Benchmark for Fe2TiO5 (Cmcm)

Formation energy
- calculated, PBE+U: -2.359 eV/atom
- calculated, DFT-PBE: -1.899 eV/atom
- calculated, hybrid DFT (HSE06): -2.286 eV/atom
- calculated, DFT (r2SCAN): -2.266 eV/atom
- calculated, r2SCAN+U+rVV10: -2.271 eV/atom
- calculated, r2SCAN+U: -2.274 eV/atom
- experiment: -1753.5 kJ/mol, or -2.2717 eV/atom (formation enthalpy, pseudobrookite, 298 K)

Volume
- calculated, rigid-ion Morse (force field): 11.05 Å³/atom
- calculated, r2SCAN+U: 11.46 Å³/atom
- calculated, PBE+U: 11.78 Å³/atom
- calculated, r2SCAN+U+rVV10: 11.38 Å³/atom
- calculated, DFT-PBE: 11.57 Å³/atom
- calculated, CHGNet 0.3.0 (machine-learned potential): 11.83 Å³/atom
- calculated, hybrid DFT (HSE06): 11.33 Å³/atom
- calculated, DFT (r2SCAN): 11.34 Å³/atom
- calculated, DFT-PBEsol: 11.25 Å³/atom
- experiment: 11.32 Å³/atom (diffraction)

Density
- calculated, r2SCAN+U: 4.34 g/cm³
- calculated, DFT-PBE: 4.3 g/cm³
- calculated, DFT-PBEsol: 4.42 g/cm³
- calculated, DFT (r2SCAN): 4.39 g/cm³
- calculated, r2SCAN+U+rVV10: 4.37 g/cm³
- calculated, hybrid DFT (HSE06): 4.39 g/cm³
- experiment: 4.39 g/cm³ (pseudobrookite, mineral specific gravity)
- experiment: 4.406 g/cm³ (pseudobrookite, X-ray)

Band gap
- calculated, r2SCANh: 3.04 eV
- calculated, GW (G₀W₀@r2SCAN): 2.85 eV
- calculated, DFT (r2SCAN): 1.67 eV
- calculated, r2SCAN+U: 2.59 eV
- calculated, hybrid DFT (HSE06): 3.54 eV
- calculated, PBE+U: 2.20 eV
- calculated, DFT-PBE: 0.70 eV
- calculated, r2SCAN+U+rVV10: 2.59 eV
- experiment: 2.3 eV (pseudobrookite)
- experiment: 2.2 eV (n-type)
- experiment: 2.18 eV
- experiment: 2.1 eV